In the lab, CaSnO3 (Pnma) shows a shear modulus of 88 GPa (powder, ultrasonic interferometry).
Task: estimate the MS2 result for calcium metastannate (Pnma, no. 62).
Answer: isotropic shear modulus 81.9 GPa, isotropic modulus of elasticity E 208 GPa, isotropic transverse contraction ratio 0.271, c11 278 GPa, c12 91.7 GPa and c13 110 GPa

Measurements on As (R-3m) find a Young's modulus of 39 GPa, a C11 of 123.6 GPa (α-As), a C12 of 30.3 GPa (single crystal, ultrasonic pulse echo) and a C13 of 64.3 GPa (trigonal, single crystal, 298 K).
Task: estimate the optB88-vdW result for gray As (R-3m).
Answer: isotropic shear modulus 24.7 GPa, isotropic modulus of elasticity E 61.4 GPa, isotropic transverse contraction ratio 0.243, c11 120 GPa, c12 42.1 GPa and c13 28.9 GPa

As measured, BaF2 (Fm-3m) has a shear modulus of 25.1 GPa (frankdicksonite, 298 K), a Young's modulus of 65 GPa (cubic, polycrystal, 293 K), a Poisson's ratio of 0.31 (fluorite), a C11 of 91.99 GPa (single crystal, 298 K) and a C12 of 40 GPa (single crystal, 300 K, adiabatic).
Q: What does rev-vdW-DF2 give for cubic barium difluoride (Fm-3m, no. 225)?
A: The isotropic shear modulus is 24.6 GPa, the isotropic modulus of elasticity E is 64.6 GPa, the isotropic transverse contraction ratio is 0.316, the c11 is 91.1 GPa, the c12 is 42.1 GPa and the c13 is 42.1 GPa.

Q: What does rVV10 give for inyoite (CaB3O3(OH)5·4H2O)?
A: The isotropic shear modulus is 15.8 GPa, the isotropic modulus of elasticity E is 41.5 GPa, the isotropic transverse contraction ratio is 0.312, the c11 is 65.5 GPa, the c12 is 23.5 GPa and the c13 is 22.3 GPa.

As measured, Al2Mn3Si3O12 (Ia-3d) has a shear modulus of 96.3 GPa (spessartite, garnet, single crystal, 298 K, 95 mol% spessartite), a Poisson's ratio of 0.274 (garnet, single crystal, 298 K, Hill average of single-crystal constants, resonance), a C11 of 309.5 GPa (spessartite, garnet, single crystal, 298 K, 95 mol% spessartite) and a C12 of 113.5 GPa (spessartite, garnet, single crystal, 298 K, 95 mol% spessartite).
Q: What does r2SCANh give for spessartine (Al2Mn3Si3O12)?
A: The isotropic shear modulus is 97.1 GPa, the isotropic modulus of elasticity E is 248 GPa, the isotropic transverse contraction ratio is 0.275, the c11 is 317 GPa, the c12 is 117 GPa and the c13 is 117 GPa.

Experiment gives Ca2MgSi2O7 (P-421m) a C11 of 175 GPa (295 K, piezoelectric resonance) and a C13 of 66 GPa (295 K, piezoelectric resonance).
Task: estimate the B3LYP result for åkermanite (dicalcium magnesium disilicate).
Answer: isotropic shear modulus 33.6 GPa, isotropic modulus of elasticity E 89.7 GPa, isotropic transverse contraction ratio 0.334, c11 144 GPa, c12 92.3 GPa and c13 46.7 GPa

Experiment gives InN (P63mc) a C12 of 104 GPa (298 K). Experiment gives InN (P63mc) a C11 of 225 GPa (film, grazing-incidence inelastic x-ray scattering) and a C13 of 108 GPa (film, grazing-incidence inelastic x-ray scattering).
Task: estimate the vdW-DF2 result for wurtzite InN (P63mc).
Answer: isotropic shear modulus 50.9 GPa, isotropic modulus of elasticity E 131 GPa, isotropic transverse contraction ratio 0.284, c11 176 GPa, c12 72.8 GPa and c13 56.5 GPa

Q: What does PBE+D3 give for 2H-SnS2 (P-3m1)?
A: The isotropic shear modulus is 23.2 GPa, the isotropic modulus of elasticity E is 57.1 GPa, the isotropic transverse contraction ratio is 0.232, the c11 is 126 GPa, the c12 is 32.6 GPa and the c13 is 13.5 GPa.

In experiments on TiNiSn (F-43m), the shear modulus is 67.5 GPa (half-Heusler, isotropic polycrystal, printed as c44, RUS), the Young's modulus is 171.6 GPa (half-Heusler, polycrystal, RUS) and the Poisson's ratio is 0.271 (half-Heusler, polycrystal, hot-pressed).
Task: estimate the revPBE+D3 result for half-Heusler titanium nickel stannide.
Answer: isotropic shear modulus 76.8 GPa, isotropic modulus of elasticity E 195 GPa, isotropic transverse contraction ratio 0.268, c11 250 GPa, c12 84.7 GPa and c13 84.7 GPa

Experiment gives EuF2 (Fm-3m) a shear modulus of 30.81 GPa (fluorite, 300 K, Hill average, ultrasonic pulse), a Poisson's ratio of 0.294 (fluorite, 300 K, Hill average, ultrasonic pulse), a C11 of 107.4 GPa (fluorite, single crystal, 300 K, ultrasonic) and a C12 of 50.1 GPa (fluorite, single crystal, 77 K, ultrasonic).
Q: What does BLYP give for fluorite europous fluoride?
A: The isotropic shear modulus is 28.6 GPa, the isotropic modulus of elasticity E is 74.5 GPa, the isotropic transverse contraction ratio is 0.303, the c11 is 108 GPa, the c12 is 40.8 GPa and the c13 is 40.8 GPa.

When ErVO4 (I41/amd) is measured, the C11 is 256.6 GPa (Brillouin scattering), the C12 is 53 GPa (Brillouin scattering) and the C13 is 79 GPa (Brillouin scattering).
Task: estimate the optB86b-vdW result for ErVO4 (I41/amd).
Answer: isotropic shear modulus 53.9 GPa, isotropic modulus of elasticity E 144 GPa, isotropic transverse contraction ratio 0.334, c11 265 GPa, c12 54.0 GPa and c13 88.7 GPa

Task: estimate the DFT (PBE) result for cubic Laves phase Cr2Zr.
Answer: isotropic shear modulus 55.6 GPa, isotropic modulus of elasticity E 151 GPa, isotropic transverse contraction ratio 0.360, c11 249 GPa, c12 146 GPa and c13 146 GPa

Q: What does r2SCAN+D4 give for spinel zinc thiochromite?
A: The isotropic shear modulus is 47.3 GPa, the isotropic modulus of elasticity E is 122 GPa, the isotropic transverse contraction ratio is 0.295, the c11 is 148 GPa, the c12 is 75.2 GPa and the c13 is 75.2 GPa.

Task: estimate the rVV10 result for HfB2O5 (P2_1/c, no. 14).
Answer: isotropic shear modulus 135 GPa, isotropic modulus of elasticity E 338 GPa, isotropic transverse contraction ratio 0.248, c11 389 GPa, c12 137 GPa and c13 106 GPa

As measured, Pb5Ge3O11 (P3) has a shear modulus of 23.91 GPa (trigonal, single crystal, 298 K, Hill average of single-crystal constants, adiabatic, resonance), a Poisson's ratio of 0.248 (trigonal, single crystal, 298 K, Hill average of single-crystal constants, adiabatic, resonance), a C11 of 68 GPa (298 K, ultrasonic), a C12 of 25.7 GPa (298 K, ultrasonic) and a C13 of 18.9 GPa (298 K, ultrasonic).
Q: What does DFT (r2SCAN) give for PGO (P3, no. 143)?
A: The isotropic shear modulus is 22.9 GPa, the isotropic modulus of elasticity E is 57.0 GPa, the isotropic transverse contraction ratio is 0.247, the c11 is 68.2 GPa, the c12 is 25.5 GPa and the c13 is 16.2 GPa.

In experiments on CdF2 (Fm-3m), the shear modulus is 33 GPa, the Poisson's ratio is 0.36 (fluorite, 295 K, Hill average of single-crystal constants, ultrasonic pulse), the C11 is 184 GPa (cubic) and the C12 is 66.2 GPa (fluorite, single crystal, 295 K).
Q: What does hybrid DFT (HSE06) give for cubic cadmium difluoride?
A: The isotropic shear modulus is 30.9 GPa, the isotropic modulus of elasticity E is 84.3 GPa, the isotropic transverse contraction ratio is 0.364, the c11 is 182 GPa, the c12 is 64.7 GPa and the c13 is 64.7 GPa.

Experimentally, Fe2Ca3Si3O12 (Ia-3d) has a shear modulus of 90 GPa (andradite garnet), a C11 of 289 GPa (andradite, garnet, single crystal, 298 K, 96 mol% andradite) and a C12 of 92 GPa (andradite, garnet, single crystal, 298 K, 96 mol% andradite).
Q: What does AM05 give for Fe2Ca3Si3O12 (Ia-3d, no. 230)?
A: The isotropic shear modulus is 78.1 GPa, the isotropic modulus of elasticity E is 198 GPa, the isotropic transverse contraction ratio is 0.267, the c11 is 253 GPa, the c12 is 85.5 GPa and the c13 is 85.5 GPa.

Measurements on TlBr (Pm-3m) find a shear modulus of 8.9 GPa, a Young's modulus of 24 GPa, a Poisson's ratio of 0.323 (CsCl type, single crystal, 298 K, Hill average of single-crystal constants, ultrasonic pulse), a C11 of 37.8 GPa (cubic, single crystal, 293 K) and a C12 of 14.8 GPa (cubic, single crystal, 298 K).
Task: estimate the hybrid DFT (HSE06) result for CsCl-type thallium monobromide (Pm-3m, no. 221).
Answer: isotropic shear modulus 8.04 GPa, isotropic modulus of elasticity E 21.3 GPa, isotropic transverse contraction ratio 0.326, c11 37.5 GPa, c12 11.9 GPa and c13 11.9 GPa

Task: estimate the LAK result for eta-Ni3Ti.
Answer: isotropic shear modulus 98.3 GPa, isotropic modulus of elasticity E 253 GPa, isotropic transverse contraction ratio 0.287, c11 341 GPa, c12 140 GPa and c13 107 GPa

Experimentally, Cr3C2 (Pnma) has a shear modulus of 182 GPa (polycrystal, ultrasonic interferometry), a Young's modulus of 373 GPa (orthorhombic, ceramic) and a Poisson's ratio of 0.28.
Task: estimate the DFT (PBE) result for Cr3C2 (Pnma).
Answer: isotropic shear modulus 171 GPa, isotropic modulus of elasticity E 436 GPa, isotropic transverse contraction ratio 0.274, c11 486 GPa, c12 220 GPa and c13 232 GPa

Q: What does BEEF-vdW give for pyrite cobalt disulphide?
A: The isotropic shear modulus is 63.1 GPa, the isotropic modulus of elasticity E is 158 GPa, the isotropic transverse contraction ratio is 0.254, the c11 is 181 GPa, the c12 is 69.9 GPa and the c13 is 69.9 GPa.

As measured, Nb (Im-3m) has a shear modulus of 38 GPa (annealed), a Young's modulus of 103 GPa (bcc, 298 K), a Poisson's ratio of 0.38, a C11 of 246.5 GPa (bcc) and a C12 of 129 GPa (bcc).
Task: estimate the LAK result for columbium.
Answer: isotropic shear modulus 23.9 GPa, isotropic modulus of elasticity E 68.4 GPa, isotropic transverse contraction ratio 0.429, c11 226 GPa, c12 128 GPa and c13 128 GPa

Experiment gives MgTi2O5 (Cmcm) a Young's modulus of 250 GPa (298 K).
Task: estimate the optB88-vdW result for karrooite (magnesium dititanate) (Cmcm, no. 63).
Answer: isotropic shear modulus 73.4 GPa, isotropic modulus of elasticity E 192 GPa, isotropic transverse contraction ratio 0.309, c11 312 GPa, c12 150 GPa and c13 106 GPa

Task: estimate the DFT (PBEsol) result for monoclinic sodium nickel dioxide.
Answer: isotropic shear modulus 69.3 GPa, isotropic modulus of elasticity E 175 GPa, isotropic transverse contraction ratio 0.263, c11 182 GPa, c12 90.0 GPa and c13 64.0 GPa